PBEsol gives Li6B7C5 (P-62m, No. 189) a volume of 7.8 Å³ per atom.
r²SCAN predicts that Y6Al2O (Fm-3m, No. 225) has a volume of 24.3 Å³ per atom.
r²SCAN gives tetragonal Zn3P2 a volume of 18.3 Å³ per atom. As measured, it has a volume of 18.59 Å³/atom (diffraction).
r2SCAN+rVV10 gives Mg2GeS4 (Fd-3m, No. 227) a volume of 19.4 Å³ per atom.
r²SCAN gives La5GaTi4O17 (Pnnm, No. 58) a volume of 12.5 Å³ per atom.
r²SCAN gives LiWSbO6 (R3, No. 146) a volume of 11.2 Å³ per atom.
r2SCAN+U predicts that Ni4CoO8 (R-3m, No. 166) has a volume of 10.4 Å³ per atom.
r²SCAN gives Ba2Ni2Cu (Cm, No. 8) a volume of 28.3 Å³ per atom.
r²SCAN predicts that Ca2Pd2Zn (Immm) has a volume of 21.2 Å³ per atom.
r²SCAN gives Ti8C3N2 (C2/m, No. 12) a volume of 12.0 Å³ per atom.
r2SCAN+rVV10 gives AlHCl2 (Immm, No. 71) a volume of 17.2 Å³ per atom.
r²SCAN predicts that MnAlB4 (P6/mmm, No. 191) has a volume of 8.4 Å³ per atom.